DFT results

AlGaInAs₃ (P1), neutral Al_{Ga} defect (site 2 of 2), 24-atom cell; DFT (PBE); theoretical largest energy gap near the Fermi level 0.322 eV; theoretical HOMO-LUMO gap 0.322 eV
CaH12O6Br2 (P321), neutral Br interstitial, 42-atom cell; HSE06@PBE; theoretical largest energy gap near the Fermi level 3.246 eV; theoretical HOMO-LUMO gap 1.535 eV; net μ_spin per cell 1 Bohr magnetons; largest local magnetic moment (spin contribution) 0.349 Bohr magnetons
SnGeO₄ (Cmmm), neutral Liᵢ defect, 24-atom cell; DFT-LDA; theoretical largest energy gap near the Fermi level 0.966 eV; theoretical HOMO-LUMO gap 0.000 eV
CdZnGe2O6 (R3); HSE06@PBE; theoretical largest energy gap near the Fermi level 3.630 eV; theoretical HOMO-LUMO gap 3.630 eV
AlSb (P3m1), Ti_{Al} defect, 1 in 18; HSEsol (remark: doubtful); theoretical largest energy gap near the Fermi level 1.557 eV [experiment: undoped AlSb (F-43m): band gap = 1.6 eV]
Ga₂BP₃ (Cc), neutral Bᵢ defect, 36-atom cell; r2SCAN meta-GGA; theoretical largest energy gap near the Fermi level 0.960 eV; theoretical HOMO-LUMO gap 0.000 eV
Sn₂MgBr₆ (P-31m), neutral Mg_{Sn} defect, 27-atom cell; HSE06@PBE; theoretical largest energy gap near the Fermi level 2.666 eV; theoretical HOMO-LUMO gap 2.666 eV
Ge3Si5 (P3m1); DFT (PBE); theoretical largest energy gap near the Fermi level 0.244 eV; theoretical HOMO-LUMO gap 0.244 eV
NaCl, neutral Cuᵢ defect, 32-atom cell; MS2; theoretical largest energy gap near the Fermi level 2.610 eV; theoretical HOMO-LUMO gap 0.000 eV [experiment: undoped NaCl (Fm-3m): band gap = 8.7 eV (single crystal, direct)]
P, Ge_{P} defect in a sheet, 1 in 32; HSE06@PBE (remark: doubtful); theoretical largest energy gap near the Fermi level 1.093 eV
Ge₃Si₃N₈ (R-3m), neutral Ge_{Si} defect (4-fold site), 28-atom cell; DFT-LDA; theoretical largest energy gap near the Fermi level 1.938 eV; theoretical HOMO-LUMO gap 1.938 eV
Pb2ZrTiO6 (Pmm2), neutral O vacancy (next to 2 Zr), 30-atom cell; PBE0 (remark: doubtful); theoretical largest energy gap near the Fermi level 2.363 eV
Si₅GeN₈ (I-4), In_{Si} defect (site 2 of 2), 10% In; r2SCAN meta-GGA; theoretical largest energy gap near the Fermi level 3.289 eV; theoretical HOMO-LUMO gap 0.000 eV
Zn₃BeS₃Se (R3m), neutral Zn_{Be} defect, 32-atom cell; DFT (PBEsol); theoretical largest energy gap near the Fermi level 1.797 eV; theoretical HOMO-LUMO gap 1.797 eV
Mg2CdZnO4 (P3m1), neutral Cd vacancy, 32-atom cell; DFT (PBEsol); theoretical largest energy gap near the Fermi level 1.202 eV; theoretical HOMO-LUMO gap 0.000 eV
SnMg₄SiO₈ (F-43m), neutral Sn_{Mg} defect, 28-atom cell; B3LYP (remark: doubtful); theoretical largest energy gap near the Fermi level 2.248 eV
TiSiN₂O (Cc), neutral V_{N} defect (next to 2 Si and 1 Ti), 30-atom cell; HSE06 hybrid DFT; theoretical largest energy gap near the Fermi level 1.730 eV; theoretical HOMO-LUMO gap 1.348 eV; net μ_spin per cell 1 Bohr magnetons; largest local magnetic moment (spin contribution) 0.355 Bohr magnetons
BaZrO3 (Cmmm), under +0.8% of biaxial strain in the (110) plane; WC; theoretical largest energy gap near the Fermi level 2.909 eV; theoretical HOMO-LUMO gap 2.909 eV [experiment: unstrained BaZrO3 (cubic perovskite, Pm-3m): band gap = 5.3 eV]
Mo₃S₅Se (Cm), Cl_{S} defect (site 3 of 5), 6.67% Cl; r2SCAN meta-GGA; theoretical largest energy gap near the Fermi level 0.777 eV; theoretical HOMO-LUMO gap 0.000 eV
Rh₃LiNa₂O₆ (C2/m), neutral Rh_{Na} defect, 36-atom cell; HSE03; theoretical largest energy gap near the Fermi level 1.751 eV; theoretical HOMO-LUMO gap 1.751 eV; net μ_spin per cell 2 Bohr magnetons; largest local magnetic moment (spin contribution) 1.453 Bohr magnetons
SnSi4C5 (R3m), neutral Li interstitial, 30-atom cell; DFT (PBEsol) (remark: doubtful: the moment doesn't fit the electron count, so bands are partly filled on this k-mesh); theoretical largest energy gap near the Fermi level 0.439 eV; theoretical HOMO-LUMO gap 0.000 eV
ZnCd₂S₂Se (P3m1), As_{S} defect (next to 3 Cd and 1 Zn), 12.5% As; PBE0; theoretical largest energy gap near the Fermi level 1.085 eV; theoretical HOMO-LUMO gap 0.000 eV; largest local magnetic moment (spin contribution) 0.301 Bohr magnetons
SnO₂, 2D form; LAK; theoretical largest energy gap near the Fermi level 3.409 eV; theoretical HOMO-LUMO gap 3.409 eV
fluorite-type BaCl₂, Y_{Ba} defect, 1 in 8; WC; theoretical largest energy gap near the Fermi level 4.978 eV; theoretical HOMO-LUMO gap 0.000 eV